Compound, Symmetry, Case, lab value, Method, Magnetic moment [Bohr magnetons per atom]
Co2Rh, #164, -, -, DFT (PBEsol), 1.3
Mn2PtNi5, P4/mmm, -, -, AM05, 1.2
Heusler SnRh2Mn, #225, -, saturation moment per atom = 0.775 μB (L2_1), revPBE, 1.2
TaNb2VO8, #6, +6.75% [010]/[100] shear strain, -, DFT (PBEsol), 0.2
HgMnPb2O4, #123, -, -, LAK, 0.0
Ti4CoSn2, I4/mcm, -, -, DFT (PBE), 0.0
SnFeCu2Se4, #42, biaxially strained by -2.4% in the (100) plane, -, DFT (PBEsol), 0.0
V4Pb3BaO12, #148, -, -, DFT (r2SCAN), 0.1
siderite (FeCO3), #167, biaxially strained by +0.8% in the (0001) plane, -, DFT (PBE), 0.8
FeNi, Pm-3m, on the lattice of FePd, "unstrained Fe0.5Ni0.5 (alloy, Fm-3m): saturation moment per atom = 1.56 μB (single crystal, 300 K, disordered, volume magnetization)", DFT (PBEsol), 1.9
RbFeInF6, Imma, -, -, DFT (r2SCAN), 0.0
CdCuO2, P3m1, -, -, DFT-LDA, 0.0
L12 Ni3Fe, -, uniaxial strain ∥ [001]: +0.5%, unstrained Ni3Fe (Pm-3m): saturation moment per atom = 1.183 μB (magnetic induction), optB88-vdW, 1.2
Al2Pt4CoMn, #166, -, -, DFT (PBEsol), 0.7
CuPdCoFe, #47, -, -, vdW-DF-cx, 1.2
Ni7Co2Gd3, #166, -, -, PBE+U, 1.5